First-principles data

La4Mg in I4/mmm, (110) surface by r2SCAN → E_surf 0.8 J/m^2
WIrB₄ in P-6m2, No. 187 by r2SCAN → mean atomic volume 9 Å³ per atom
Cu₂Ga₂Te₃S in C2, No. 5 by r2SCAN with spin-orbit coupling → valley splitting at the valence band maximum (r2SCAN) 0.000 meV
LaBiV₂O₈ in I-4m2, No. 119, silicon atom occupying a vanadium lattice site (Si_V) by the study of a defect (r2SCAN, against HSE06's band edges, with one trapped carrier's self-interaction removed) → defect formation enthalpy at mid-gap EF under the growth conditions most favourable to the defect 0.47 eV
SnGeS3 in P21/c by HSE06+D3 → calculated direct gap Eg^dir 2.33 eV, calculated band gap with SOC 2.09 eV, density ρ 4.11 g/cm3, E_compound − E_competing phases 0 meV/atom [expt.: band gap = 2.23 eV, density = 3.879 g/cm³ (monoclinic, calculated from X-ray cell)]
MnGe2O6 in P42/mnm by HSE06 → mean atomic volume 9 Å³ per atom
Ca2AgZn in P4/mmm, (111) surface by r2SCAN+rVV10 (remark: perhaps lowered by a distortion) → E_surf 0.8 J/m^2
Pd2Bi3Se in P-3m1 by r2SCAN+rVV10 → E_f -0.2 eV atom⁻¹
Na₂HgPb in Cmcm, No. 63 by r2SCAN+rVV10 → modulus of elasticity in shear 12 GPa, elastic modulus 31 GPa
stannite CZTS, hydrogen interstitial (Hᵢ) by the study of a defect (r2SCAN, against HSE06's band edges) → defect formation enthalpy at mid-gap EF under the growth conditions most favourable to the defect 1.55 eV
Th₅GeS₄ in Immm, No. 71 by r2SCAN → modulus of elasticity in shear 43 GPa, elastic modulus 115 GPa
C3AsN3F8 in C2/c by DD-r2SCANH with spin-orbit coupling → difference between the lowest direct and fundamental band gaps (E_dir − Eg) in DD-r2SCANH 0.00 eV
AgIn₂AsSe₂ in I-4m2, No. 119 by HSE06 → calculated E_gap 0.5 eV
Pb₄SnTe₅ in R-3m, No. 166 by HSE06 → calculated direct gap Eg^dir 0.92 eV, calculated band gap with SOC 0.12 eV [expt.: Pb0.8Sn0.2Te (alloy, Fm-3m): band gap = 0.21 eV (300 K, p-type, electrolyte contact, near-surface region, capacitance-voltage extrapolation), band gap = 0.21 eV (300 K, p-type, near-surface region, from extrapolation of capacitance curve, electrolyte capacitance-voltage)]
Sc₆GaTe₃S₂ in C2/m, No. 12 by r2SCAN+rVV10 → density ρ 4.99 g/cm3, E_compound − E_competing phases 44 meV/atom, atomisation energy per atom 5.00 eV atom⁻¹, N(EF) 0.47 per eV per atom
MgNiO₂ in P4/mmm, No. 123, (001) surface plane by r2SCAN+U → E_surf 1.1 J/m^2
B2 FeCo in Pm-3m, No. 221 by the RPA on formation and cohesion (on r2SCAN's orbitals) (remark: from ferromagnetic hcp Co) → formation energy in the random phase approximation -0.12 eV atom⁻¹
CuZn2GaTe4 in I-42m, (101) surface by r2SCAN+rVV10 → E_surf 0.6 J/m^2
MgHg2Cd2Te5 in I-4m2 by r2SCAN → K0 40 GPa
Co7Ni3 in Amm2 by r2SCAN → K0 217 GPa
C14 HoOs₂ by r2SCAN → modulus of elasticity in shear 49 GPa, elastic modulus 138 GPa
Bi₁₅ScZr₈O₄₀ in P1, No. 1 by r2SCAN, without spin-orbit coupling, over all directions → effective mass of electrons 0.57 m0
Hf₄C₃Sb in P6₃/mmc, No. 194 by r2SCAN+rVV10 → mean atomic volume 15 Å³ per atom
Zr₄In₂N in I4₁/amd, No. 141, neutral nitrogen vacancy (VN), N-rich by r2SCAN → ΔEf 4.2 eV
SbAsSe₃ in Pnma, No. 62, arsenic vacancy (VAs) by the study of a defect in HSE06 (with r2SCAN+rVV10's lattice and size correction) → donor level below the CBM (HSE06) 0.41 eV, defect acceptor ionization energy EA − EV calculated with HSE06 0.58 eV, HSE06 energy separation between the deepest defect level and the nearest band edge 0.41 eV
AlGe in P-1 by r2SCAN → net magnetic moment μ 0.0 μ_B/atom
monoclinic LiYO₂ by r2SCAN → ε_STH − ε_VBM 1.72 eV, hole self-trapping energy 0.52 eV, STH level depth on oxygen 1.72 eV
Ho2Tl3 in P4/m by r2SCAN → K0 58 GPa
La₃TiBi₅ in P6₃/mcm, No. 193 by r2SCAN+rVV10 → net magnetic moment μ 0.0 μ_B/atom
SrMg₅Ge₂ in Immm, No. 71 by r2SCAN → mean atomic volume 23 Å³ per atom
Sc₆CuAl₃ in C2/m, No. 12 by r2SCAN → net magnetic moment μ 0.0 μ_B/atom
NaCl-type neodymium antimonide by r2SCAN+rVV10 → K0 62 GPa